| Compound | Symmetry | System | Functional | Remark | Result | experimental value |
|---|---|---|---|---|---|---|
| Cd3ZnIn2 | P4/mmm | - | optB88-vdW | - | density of states within about 0.2 eV of the Fermi level 0.395 states/eV per atom | - |
| Ruddlesden-Popper strontium orthotitanate | I4/mmm | - | DFT-r2SCAN | - | lowest optical phonon at the zone centre (negative if imaginary) 118.2 cm⁻¹; mean lattice thermal conductivity at 300 K 6.689 W/(m K); lattice thermal conductivity across the c axis at 300 K 7.241 W/(m K); lattice thermal conductivity along the c axis at 300 K 5.586 W/(m K); mean lattice thermal conductivity at 300 K with a single isotope of each element 6.717 W/(m K) | Sr2TiO4 (I4/mmm): thermal conductivity = 2.9 W/(m K) (film, 200 nm, along c, 295 K, time-domain thermoreflectance) |
| C$_3$Ta$_2$WZr | R3m | lattice parameters set to Ta$_2$NbWC$_3$ values | HISS+SOC | - | density of states within about 0.2 eV of the Fermi level 0.240 states/eV per atom | - |
| Ga5AlPN5 | P3m1 | - | DFT-HSE06 | doubtful: it includes the strain energy of another functional's geometry | formation energy -0.53 eV/atom | - |
| AlAuF$_6$ | R-3 | - | PBEsol+D3(BJ) | doubtful: it includes the strain energy of another functional's geometry | formation energy -2.00 eV/atom | - |
| calcium hexafluoroplumbate | Fm-3m | P = 2 GPa | DFT-r2SCAN | - | volume 19.4 Å³/atom | - |
| Au$_3$PY | P4mm | - | DFT-PBEsol | - | bulk modulus 129 GPa | - |
| Al$_2$Co$_3$Cu | P4mm | - | MACE-MPA-0 (machine-learned potential) | - | shear modulus (Hill average) 70.08 GPa; Young's modulus (Hill average) 182.7 GPa; elastic constant C11 202.7 GPa; elastic constant C12 113.9 GPa; elastic constant C13 142.5 GPa; elastic constant C33 193.8 GPa | - |